Simulation summary

* Hf2TaC3 (I4/mmm): rSCAN DOS within ~0.2 eV of EF 0.200 states/eV per atom
* O6 Pb1 Ru2 Sr1 (I-42m): SevenNet-l3i5 (machine-learned potential) (remark: without LO-TO splitting) highest phonon wavenumber at q = 0 (without LO–TO splitting) 549 1/cm
* Hf2Ti2C3N (R3m), +0.8% uniaxial strain along [1-100]: PBE average transverse strain -0.158 %
* Be2 Nb1 Si2 Y1 (P-3m1), (0001) in-plane biaxial strain of -2%: MACE-MPA-0 (machine-learned potential) average volume per atom 15 Å³ per atom
* C2 Nb3 (Pnma): MACE-MPA-0 (machine-learned potential) (remark: without LO-TO splitting) highest phonon wavenumber at q = 0 (without LO–TO splitting) 518 1/cm
* Cd2 Se1 Te2 Zn1 (P3m1), (10-10)-plane biaxial strain: +1.6%, cell clamped out of plane: Stillinger-Weber (force field) elastic strain energy 5.199 meV per atom, ⟨σ∥⟩ (tension positive) 1.706 GPa
* NaInO2 (sodium indate) (R-3m): PBE (remark: doubtful) hole effective mass mh* harmonically averaged over directions 1.504 m₀
* Se1 Sn1 Te4 Zn4 (Cm): LDA (remark: doubtful) average volume per atom 25 Å³ per atom
* B2 TiRu (Pm-3m), at 3 gigapascals: PBE DOS within ~0.2 eV of EF 0.271 states/eV per atom, average vF 6.450 10⁵ m/s, intraband plasma frequency ωp (isotropic average) 4.812 eV, (ρλ)_avg over directions 15.13 10⁻¹⁶ Ω m²
* Mg1 S2 Sn1, atomically thin sheet: r2SCAN unit-cell parameter a 3.997 Å, average nearest-neighbor distance ⟨dNN⟩ 2.483 Å, out-of-plane distance between the outermost atoms 4.715 Å, shortest Mg–neighbor distance in the first coordination shell 2.313 Å, maximum first-shell bond length around magnesium 2.313 Å
* titania(B), -2% [010] uniaxial strain: PBEsol average volume per atom 12 Å³ per atom [measured: unstrained TiO2 (P42/mnm): volume = 10.41 Å³/atom (diffraction)]
* Bi2Sb2S3Te3 (R3m), +1% biaxial strain in the (001) plane: LDA elastic strain energy 1.563 meV per atom, ⟨σ∥⟩ (tension positive) 0.896 GPa